{"formula": "the aqueous cleavage of the Al-O bond of Al(OH)F(H2O)-OAl(OH)2(H2O) (a cluster model of Al2O3) by HF2⁻", "case": "3 further explicit waters, etchant at 1 mol/L, a path on which the metal first binds the new group", "xc": "ωB97M-V/C-PCM//B3LYP-D4", "remark": "this method missed its lab check; includes the metal's uptake of water; the metal may hold too few waters; forms with a further bridge, which can be much lower, were left out", "ΔGPC relative to isolated reactants (T = 25 °C) [kJ/mol]": -66.1}
{"formula": "the gas-phase dissociative electron attachment e⁻ + LaCl3(OH2) → LaCl3⁻ + H2O", "xc": "ωB97M-V//ωB97X-D3(BJ)", "remark": "not checked against measurements", "thermochemical threshold Eth(0 K) [eV]": -0.34}
{"formula": "tetragonal (P42/nmc) Hf0.5Zr0.5O2 with La on 3.12% of the cation sites, Y on 3.12% of the cation sites and compensating vacancies on 1.56% of the O sites", "case": "stress-free, one quasi-random Hf15Zr15LaYO63 cell", "xc": "r2SCAN+rVV10", "remark": "not checked against measurements; the tetragonal cell is distorted, and is tetragonal only on average", "shortest cell edge in the pseudocubic setting [Å]": 5.106, "middle pseudocubic lattice parameter [Å]": 5.106, "max(apc, bpc, cpc) [Å]": 5.189}
{"formula": "amorphous Sc2O3", "case": "one H2O molecule, at one cell's lowest site, centred 1.94 Å from the nearest atom of the undisturbed glass, closest contact H to O 1.34 Å, at rest", "xc": "r2SCAN+rVV10", "remark": "a learned potential made the glass; for the intact gas, which may also react with the glass", "harmonic vibrational frequency of the guest's highest mode with the glass atoms frozen [cm⁻¹]": 3500, "rigid-host harmonic frequency ω of guest mode 2 (in descending order of frequency) [cm⁻¹]": 1830, "3rd highest harmonic frequency from the guest-only partial Hessian [cm⁻¹]": 1390, "4th highest guest harmonic frequency in the frozen-host approximation [cm⁻¹]": 1330, "5th highest guest harmonic frequency in the frozen-host approximation [cm⁻¹]": 910, "6th highest guest harmonic frequency in the frozen-host approximation [cm⁻¹]": 740}
{"formula": "the reaction CHNC(CH3)NCH* → CHNC(CH3)NC* + H* on Al/Co-terminated CoAl(110)", "xc": "harmonic transition-state theory on optB88-vdW//rev-vdW-DF2", "remark": "the same calculation in rev-vdW-DF2 missed its lab check on barriers", "log10 of the forward rate constant in s⁻¹ at 200 °C": 10.8, "log10 of the forward rate constant in s⁻¹ at 300 °C": 11.2, "log10 of the forward rate constant in s⁻¹ at 400 °C": 11.5, "log10 kb (s⁻¹ per site, unit coverages) at 300 °C": 5.4}
{"formula": "D023 ZrAl3", "sg": "I4/mmm", "xc": "optB88-vdW//rev-vdW-DF2", "formation enthalpy [eV atom⁻¹]": -0.50, "observed": "formation enthalpy = -206 kJ/mol, or -0.535 eV per atom (at 298 K, by solution calorimetry)"}
{"formula": "single Mo atom on freestanding pristine monolayer 1H-MoSe2", "xc": "r2SCAN+rVV10", "remark": "this method missed its lab check", "saddle-point energy for permeation relative to the free atom [eV]": -0.17, "saddle-point energy for Mo permeation through the sheet, relative to bulk Mo [eV]": 5.82}
{"formula": "gas-phase reaction SiH3(NCO) → SiH2 + HNCO", "xc": "ωB97M(2)//PBE0-D3(BJ)", "remark": "not checked against measurements", "enthalpy change of the reaction at 298 K [kJ/mol]": 310.3}